Computed values

formula; space group; system; theory; remark; result; experiment
TiSi2-type TiGe2; -; +3% [010] uniaxial strain, lateral dimensions fixed; r2SCAN; -; "electronic DOS in a window of about ±0.2 eV centered on the Fermi energy 0.350 states/eV per atom; ΔE vs. the undeformed cell 9.188 meV atom⁻¹; uniaxial stress σ (positive in tension) 6.192 GPa"; -
HfFeNi6; P4/mmm; under uniaxial strain of +2% in the [001] direction; OFR2; -; "electronic DOS in a window of about ±0.2 eV centered on the Fermi energy 0.586 states/eV per atom; spin polarization ratio near the Fermi energy -45.33 %; largest local spin magnetic moment μ_spin 3.101 μB"; -
Rh5CuGa4; P4/mmm; -; GAM; -; electronic DOS in a window of about ±0.2 eV centered on the Fermi energy 0.323 states/eV per atom; -
MnCu4In3; P3m1; -; PBEsol; -; "electronic DOS in a window of about ±0.2 eV centered on the Fermi energy 0.411 states/eV per atom; spin polarization ratio near the Fermi energy -15.61 %; largest local spin magnetic moment μ_spin 3.536 μB"; -
MgZnGe; P6_3/mmc; -; r²SCAN+SOC; doubtful; electronic DOS in a window of about ±0.2 eV centered on the Fermi energy 0.108 states/eV per atom; -
anti-rutile Ti2N; -; -4.5% [001] uniaxial strain, lateral dimensions fixed; HSE06; -; "electronic DOS in a window of about ±0.2 eV centered on the Fermi energy 0.321 states/eV per atom; ΔE vs. the undeformed cell 41.98 meV atom⁻¹; uniaxial stress σ (positive in tension) -26.06 GPa"; -
CoB; I4_1/amd; +0.5% (001) biaxial strain; r2SCAN; doubtful: the average over energy may be far from the value at the Fermi level itself, and can even change the other way; electronic DOS in a window of about ±0.2 eV centered on the Fermi energy 0.625 states/eV per atom; -
KBiNb2O6; I-42m; -; PBEsol; -; electronic DOS in a window of about ±0.2 eV centered on the Fermi energy 0.331 states/eV per atom; -
MgTaAu6; P4/mmm; +2.4% (100) biaxial strain; r2SCAN; -; "electronic DOS in a window of about ±0.2 eV centered on the Fermi energy 0.505 states/eV per atom; ΔE vs. the undeformed cell 3.074 meV atom⁻¹; average in-plane normal stress (+ tensile, − compressive) 1.597 GPa"; -
UCo2; Fd-3m; -; PBEsol+SOC; doubtful; "electronic DOS in a window of about ±0.2 eV centered on the Fermi energy 2.039 states/eV per atom; largest local spin magnetic moment μ_spin 0.001 μB"; -
Sc3Pd2Zn3Ga; P-6; -; vdW-DF-C09; doubtful; electronic DOS in a window of about ±0.2 eV centered on the Fermi energy 0.610 states/eV per atom; -
Ni2Cu3Au3; P2/m; -; AM05+SOC; -; "electronic DOS in a window of about ±0.2 eV centered on the Fermi energy 0.636 states/eV per atom; largest local spin magnetic moment μ_spin 0.180 μB; magnitude of the largest atomic orbital magnetic moment 0.020 μB"; -
Hf2V3Rh; R-3m; -1% (0001) biaxial strain; HSE06; -; "electronic DOS in a window of about ±0.2 eV centered on the Fermi energy 0.311 states/eV per atom; ΔE vs. the undeformed cell 2.919 meV atom⁻¹; average in-plane normal stress (+ tensile, − compressive) -2.826 GPa"; -
SiGe8C; R3m; -; r²SCAN+rVV10; doubtful: the k-mesh, or the interpolation on it, may be too coarse; electronic DOS in a window of about ±0.2 eV centered on the Fermi energy 0.060 states/eV per atom; -
CaPdP; P6_3/mmc; +2% (10-10) biaxial strain, out-of-plane dimension fixed; vdW-DF-C09; -; electronic DOS in a window of about ±0.2 eV centered on the Fermi energy 0.624 states/eV per atom; -
TiCo3; I4/mmm; -; r2SCAN; doubtful; "electronic DOS in a window of about ±0.2 eV centered on the Fermi energy 0.821 states/eV per atom; Fermi-surface average of vF 2.872 10⁵ m/s; spin polarization ratio near the Fermi energy -65.79 %; GH 41.93 GPa; isotropic Young's modulus in the Voigt–Reuss–Hill (VRH) scheme 116.8 GPa; elastic stiffness constant C11 192.3 GPa"; -
IrB2; Pmmn; -; PBEsol; -; "electronic DOS in a window of about ±0.2 eV centered on the Fermi energy 0.273 states/eV per atom; GH 102.7 GPa; isotropic Young's modulus in the Voigt–Reuss–Hill (VRH) scheme 276.2 GPa; ν_VRH 0.345; longitudinal wave velocity of the polycrystalline aggregate 5.882 km/s; shear sound speed (polycrystalline) 2.863 km/s"; -
MnGaGe; P4/nmm; +2% biaxial strain in the (001) plane; SOGGA; -; "electronic DOS in a window of about ±0.2 eV centered on the Fermi energy 0.735 states/eV per atom; spin polarization ratio near the Fermi energy -55.54 %; largest local spin magnetic moment μ_spin 1.746 μB"; unstrained MnGaGe (Cu2Sb type, P4/nmm): ordered moment = 1.66 μB (for Mn, M(I) site)
CoRu2Ag; P4/mmm; using the CoRu2Cu cell parameters; LDA; -; "electronic DOS in a window of about ±0.2 eV centered on the Fermi energy 1.202 states/eV per atom; Fermi-surface average of vF 3.272 10⁵ m/s; spin polarization ratio near the Fermi energy -15.61 %; largest local spin magnetic moment μ_spin 0.496 μB"; -
Ti2AlC MAX phase; -; -; r2SCAN; -; "electronic DOS in a window of about ±0.2 eV centered on the Fermi energy 0.323 states/eV per atom; GH 124.7 GPa; isotropic Young's modulus in the Voigt–Reuss–Hill (VRH) scheme 291.7 GPa; elastic stiffness constant C11 326.6 GPa; elastic stiffness constant C12 64.01 GPa; elastic stiffness constant C13 62.09 GPa"; shear modulus = 118 GPa, Young's modulus = 277 GPa (polycrystal, ultrasonic speeds of sound)
Mg3HfAu4; P4/mmm; -; LDA; -; electronic DOS in a window of about ±0.2 eV centered on the Fermi energy 0.466 states/eV per atom; -
SnHg2ZnTe4; R3m; -; HSE06; -; electronic DOS in a window of about ±0.2 eV centered on the Fermi energy 0.175 states/eV per atom; -
WCo; Pmma; -; vdW-DF3-opt1; -; "electronic DOS in a window of about ±0.2 eV centered on the Fermi energy 0.834 states/eV per atom; Fermi-surface average of vF 4.048 10⁵ m/s"; -
Ir4Rh5Ni; P4/mmm; -1% uniaxial strain along [001]; r2SCAN; -; "electronic DOS in a window of about ±0.2 eV centered on the Fermi energy 1.184 states/eV per atom; ΔE vs. the undeformed cell 1.334 meV atom⁻¹; uniaxial stress σ (positive in tension) -3.201 GPa"; -
CuIn2Bi; R3m; -; HSE06; -; "electronic DOS in a window of about ±0.2 eV centered on the Fermi energy 0.369 states/eV per atom; Fermi-surface average of vF 10.46 10⁵ m/s"; -
SrPdZnAs2; I-4m2; -; MS2; -; electronic DOS in a window of about ±0.2 eV centered on the Fermi energy 0.453 states/eV per atom; -
Ti2Co3Zn; R-3m; -; PBEsol; -; "electronic DOS in a window of about ±0.2 eV centered on the Fermi energy 1.328 states/eV per atom; GH 91.41 GPa; isotropic Young's modulus in the Voigt–Reuss–Hill (VRH) scheme 237.9 GPa; elastic stiffness constant C11 338.9 GPa; elastic stiffness constant C12 120.6 GPa; elastic stiffness constant C13 135.4 GPa"; -
Ge2Ga2Te5; P-3m1; +1% (0001) biaxial strain; HSE06; -; electronic DOS in a window of about ±0.2 eV centered on the Fermi energy 0.233 states/eV per atom; -
Fe6SnSi; P4/mmm; +3.6% uniaxial strain along [110], other dimensions held; PBEsol; -; "electronic DOS in a window of about ±0.2 eV centered on the Fermi energy 0.824 states/eV per atom; spin polarization ratio near the Fermi energy -24.61 %; largest local spin magnetic moment μ_spin 2.617 μB; uniaxial stress σ (positive in tension) 7.258 GPa"; -
SrAlB2O6; R-3; P = 8 GPa; PBEsol; -; electronic DOS in a window of about ±0.2 eV centered on the Fermi energy 0.892 states/eV per atom; -
B2 CoFe; Pm-3m; -; PBEsol; -; "electronic DOS in a window of about ±0.2 eV centered on the Fermi energy 0.784 states/eV per atom; Fermi-surface average of vF 3.761 10⁵ m/s; spin polarization ratio near the Fermi energy -60.27 %; largest local spin magnetic moment μ_spin 2.742 μB"; ordered moment = 3 μB (CuZn type, for Fe, ordered state)
CoGa2; P4/mmm; -; LDA; -; "electronic DOS in a window of about ±0.2 eV centered on the Fermi energy 0.531 states/eV per atom; Fermi-surface average of vF 5.527 10⁵ m/s"; -